When Y2Rh3Ge (R-3m) is calculated with r2SCAN, the bulk modulus is 148 GPa.
When SrV2O6 (strontium metavanadate) (Pnma) is calculated with r2SCAN, the bulk modulus is 84 GPa.
When Sc3Ga5O12 (Cm) is calculated with r2SCAN, the bulk modulus is 164 GPa.
Experiment gives Nb3Sn (Pm-3n) a bulk modulus of 165 GPa (A15, 35 K, adiabatic). We ran LDA on A15 niobium-three-tin (Pm-3n) and found that its bulk modulus is 187 GPa.
We ran r²SCAN+U on Na12Co4SiO4(CO3)4(PO4)3 (P1) and found that its bulk modulus is 69 GPa.
In the lab, MgTi2O5 (karrooite (pseudobrookite type), Cmcm) shows a bulk modulus of 165 GPa (ordered cations, K' fixed at 4, high-pressure X-ray diffraction). We ran r²SCAN+U on MgTi2O5 (magnesium dititanate) (C2/c) and found that its bulk modulus is 177 GPa.
When Nd2InTe (R-3m) is calculated with r²SCAN+rVV10, the bulk modulus is 56 GPa.
When RuCdIn2 (P42/mnm) is calculated with r²SCAN+rVV10, the bulk modulus is 95 GPa.
When LaRh3Sb2 (C2/m) is calculated with r2SCAN, the bulk modulus is 138 GPa.
We ran r2SCAN on BaSrHfSnO6 (F-43m) and found that its bulk modulus is 169 GPa.
When InTaO4 (P2/c) is measured, the bulk modulus is 179 GPa (powder, X-ray diffraction under pressure). We ran r²SCAN+rVV10 on wolframite-type indium orthotantalate and found that its bulk modulus is 193 GPa.
In experiments on Co2GeO4 (Fd-3m), the bulk modulus is 192 GPa. We ran r²SCAN+U on spinel cobalt orthogermanate and found that its bulk modulus is 196 GPa.
When Rb2NaYCl6 (Fm-3m) is calculated with r2SCAN, the bulk modulus is 22 GPa.
When Y2FeGe4 (Amm2) is calculated with r2SCAN, the bulk modulus is 82 GPa.
When NaZn2F6 (P-31m) is calculated with r2SCAN, the bulk modulus is 46 GPa.
We ran r²SCAN+rVV10 on Bi6VO12 (R-3) and found that its bulk modulus is 100 GPa.